Computed values

* Y<sub>2</sub>Pt<sub>3</sub>Al in R-3m, no. 166: r²SCAN atomic volume 18.5 Å³/atom
* Li3AsO4 in Pmn21: GGA-PBE atomic volume 10.8 Å³/atom
* CsLa<sub>2</sub>Br<sub>4</sub>Cl in I4/mcm, no. 140: r²SCAN+rVV10 atomic volume 32.2 Å³/atom
* Li<sub>2</sub>MgH<sub>4</sub> in Pbam, no. 55: r²SCAN atomic volume 9.4 Å³/atom
* Rb<sub>2</sub>PtI<sub>6</sub> in P4/mnc, no. 128: GGA-PBE atomic volume 42.6 Å³/atom [experimental value: Rb2PtI6 (Fm-3m): volume = 39.20 Å³/atom (diffraction)]
* La2Cu2Ga in P4/mbm: r²SCAN atomic volume 22.9 Å³/atom
* Tl2AgGaF6 in R-3m: r²SCAN atomic volume 16.8 Å³/atom
* cubic Rb<sub>2</sub>KScF<sub>6</sub>: r²SCAN atomic volume 18.4 Å³/atom [experimental value: volume = 18.34 Å³/atom (300 K, diffraction)]
* NaSn in R-3, no. 148: r²SCAN atomic volume 29.5 Å³/atom [experimental value: NaSn (I41/acd): volume = 29.85 Å³/atom (295 K, diffraction)]
* TlCd<sub>2</sub>SbTe<sub>4</sub> in R-3m, no. 166: r²SCAN+rVV10 atomic volume 34.5 Å³/atom
* TlBiKrO2 in Cmcm: r²SCAN+rVV10 atomic volume 26.9 Å³/atom
* GeC<sub>4</sub>F<sub>3</sub> in P1, no. 1: r²SCAN+rVV10 atomic volume 11.4 Å³/atom
* Cs<sub>2</sub>TlBiSb<sub>2</sub> in Pmn2<sub>1</sub>, no. 31: r²SCAN+rVV10 atomic volume 39.9 Å³/atom
* LuMoB<sub>4</sub> in Cmmm, no. 65: r²SCAN atomic volume 10.2 Å³/atom
* YTa<sub>2</sub>Si<sub>2</sub> in P4/mbm, no. 127: GGA-PBE atomic volume 18.3 Å³/atom
* MnRuO<sub>4</sub> in P2<sub>1</sub>/c, no. 14: r²SCAN+U atomic volume 9.9 Å³/atom
* Ni<sub>2</sub>FeO<sub>4</sub> in Fd-3m, no. 227: r²SCAN atomic volume 9.8 Å³/atom
* Ba3TeO6 in Fm-3m: r²SCAN atomic volume 17.2 Å³/atom
* K<sub>6</sub>VAsTe<sub>3</sub> in P6<sub>3</sub>mc, no. 186: r²SCANh atomic volume 38.4 Å³/atom
* Be<sub>2</sub>AsI in Pmmn, no. 59: r²SCAN+rVV10 atomic volume 21.5 Å³/atom
* ZnF2 in P42/nmc: rev-vdW-DF2 atomic volume 11.6 Å³/atom [experimental value: ZnF2 (P42/mnm): volume = 11.56 Å³/atom (diffraction)]
* KCu2IBr2 in P-4m2: r²SCAN atomic volume 27.2 Å³/atom
* Li<sub>2</sub>Co<sub>2</sub>(SO<sub>4</sub>)<sub>3</sub> in I-4, no. 82: r²SCAN+U atomic volume 13.3 Å³/atom
* BaPtAl<sub>4</sub>Si<sub>2</sub> in P4/mmm, no. 123: GGA-PBE atomic volume 19.5 Å³/atom
* Co(OH)<sub>2</sub> in C2/m, no. 12: r²SCAN+rVV10 atomic volume 8.9 Å³/atom
* In2Ni3Tm in R3m: r²SCAN atomic volume 16.0 Å³/atom
* LaNi<sub>2</sub>Ge<sub>2</sub> in I4/mmm, no. 139, non-spin-polarized: r²SCAN atomic volume 17.3 Å³/atom
* Cs<sub>2</sub>Ti<sub>2</sub>O<sub>5</sub> in R-3m, no. 166: r²SCAN atomic volume 20.0 Å³/atom
* Ca<sub>2</sub>Ni<sub>3</sub>F<sub>15</sub> in R3, no. 146: r²SCAN+U atomic volume 12.6 Å³/atom
* FeAl<sub>3</sub>O<sub>6</sub> in R3, no. 146: r²SCAN atomic volume 8.9 Å³/atom
* U2Cu2As3O in P4/nmm: r²SCAN+rVV10 atomic volume 17.2 Å³/atom
* NaH in F-43m: r²SCAN atomic volume 17.5 Å³/atom [experimental value: NaH (Fm-3m): volume = 14.53 Å³/atom (diffraction)]